First-principles data

AuCu4In intermetallic (F-43m) by DFT (r2SCAN) → mean atomic volume 14.0 A^3/atom
purple gold (AuAl2), +1.2% biaxial strain in the (001) plane by MN12-SX → calculated band gap 0.00 eV [expt.: unstrained AuAl2 (Fm-3m): band gap = 0 eV (a metal, no gap)]
chalcopyrite AgAlSe2 by PBEsol+D3(BJ) → mean atomic volume 23.4 A^3/atom [expt.: volume = 23.83 Å³/atom (diffraction)]
AgSbF6 (R-3) by HISS → minimum optical phonon frequency ω_min at the Γ point (imaginary modes negative) 32.02 cm^-1
TiSn2 intermetallic (I4/mcm) by PET-MAD-S 1.6 (machine-learned potential) (remark: doubtful) → E_form -0.21 eV atom⁻¹
BaPdH6 (R-3m), on the lattice of SrPdH6 by HLE17 → calculated smallest direct gap 2.535 eV
Sc6SiGeC2 (Fm-3m) by WC → calculated band gap 0.00 eV
GeSi3 (P3m1), at 4 GPa by DFT-PBEsol → mean atomic volume 19.8 A^3/atom
CdSbP (C2), +1% uniaxial strain along [100] by hybrid DFT (HSE06) → calculated band gap 0.72 eV
magnesium tantalum nitride (Mg2TaN3) (Cmc2_1) by DFT (r2SCAN) → ρ_calc 5.708 g/cc, mean nearest-neighbor separation 1.976 Å, unit-cell edge length a 10.12 Å, b lattice parameter 5.939 Å, c 5.259 Å, Ta-site bond length averaged over the 4 nearest neighbours 1.951 Å
tantalum molybdenum nitride (TaMoN) (P4/nmm) by optPBE-vdW → electronic DOS in a window of about ±0.2 eV centered on the Fermi energy 0.271 states/eV per atom
Sr2CaAl intermetallic (P4/mmm) by MACE-MPA-0 (machine-learned potential) → compression modulus 22 GPa
Na2Ga2O2SSe (Pm) by DFT-PBEsol → hole effective mass (harmonic mean over directions) 0.677 m_e
Ca2SiS4 (Ama2) by DFT-PBEsol → E_form -1.57 eV atom⁻¹
Si2Te3 (R-3m), on the lattice of Ge2Te3 by r2SCAN+rVV10 → minimum optical phonon frequency ω_min at the Γ point (imaginary modes negative) 45.52 cm^-1
scandium indium gallium nitride (Sc2InGaN4) (C2/m) by DFT (r2SCAN) → εs 54.2
CuAuAgIn intermetallic (I-4m2), on the lattice of PdAuAgIn by DFT (r2SCAN) (remark: without LO-TO splitting) → maximum zone-center phonon frequency (no LO-TO splitting) 146 cm^-1
SiSn (R-3m), +1% uniaxial strain along [0001] by hybrid DFT (HSE06) → calculated band gap 0.00 eV
indium aluminum antimonide (InAl4Sb5) (Imm2), +3% biaxial strain in the (001) plane by DFT (r2SCAN) → mean atomic volume 31.4 A^3/atom
CdSnGeZnSe4 (Pm) by DFT (r2SCAN) → mean first-shell distance ⟨R⟩ for the Se site 2.662 Å
Hf3ZrN2S2 (P3m1) by DFT (r2SCAN) → E_form -1.71 eV atom⁻¹
tin silver antimonide (SnAgSb) (P4/nmm) by r2SCAN-L (remark: doubtful: it includes the strain energy of another functional's geometry) → E_form 0.13 eV atom⁻¹
RuGa2 intermetallic (Fddd), +2.25% biaxial strain in the (001) plane by DFT-PBEsol → mean atomic volume 14.3 A^3/atom
manganese rhodium telluride (MnRhTe) (F-43m) by optB88-vdW → magnetic moment per atom 1.34 μB/atom
AlSiCN (P3m1), at 2 GPa by DFT (r2SCAN) → unit-cell edge length a 3.080 Å, c 5.003 Å, ρ_calc 3.275 g/cc, mean nearest-neighbor separation 1.841 Å, shortest Si nearest-neighbour distance 1.804 Å, longest center-to-vertex distance in the Si coordination polyhedron 1.864 Å
InSeI (C2/m) by DD-r2SCANH → calculated band gap 2.89 eV
scandium aluminum nitride (ScAl5N6) (P-4m2), -0.8% biaxial strain in the (110) plane by DFT-PBEsol → minimum optical phonon frequency ω_min at the Γ point (imaginary modes negative) 121.4 cm^-1, average lattice thermal conductivity at 300 K 104.5 W/(m K), lattice thermal conductivity κ⊥ (normal to c) at 300 K 133.9 W/(m K), κL along the c axis at 300 K 45.71 W/(m K), isotropic average of the lattice thermal conductivity tensor at 300 K in the absence of isotopic disorder 104.6 W/(m K)
Nb2Pt intermetallic (I4/mcm), -1.6% biaxial strain in the (001) plane by MS-PBEl → mean atomic volume 17.1 A^3/atom
Ga2AlAsSb2 (P3m1) by hybrid DFT (HSE06) (remark: without LO-TO splitting) → maximum zone-center phonon frequency (no LO-TO splitting) 337 cm^-1
Mo2IrRh (P4/mmm) by PET-MAD-S 1.6 (machine-learned potential) → arithmetic mean of the Voigt and Reuss shear moduli 132.7 GPa, E_VRH 337.8 GPa, elastic tensor component C11 355.4 GPa, elastic tensor component C12 211.8 GPa, elastic tensor component C13 175.3 GPa, elastic tensor component C33 392.0 GPa
niobium germanide (Nb3Ge) (Pm-3m) by r2SCAN+rVV10 → electronic DOS in a window of about ±0.2 eV centered on the Fermi energy 1.024 states/eV per atom, average vF 3.467 10⁵ m/s
HfVCS (P-6m2) by DFT (r2SCAN) → ρ_calc 8.692 g/cc, mean nearest-neighbor separation 2.265 Å, unit-cell edge length a 3.276 Å, c 11.24 Å, V-site bond length averaged over the 3 nearest neighbours 2.135 Å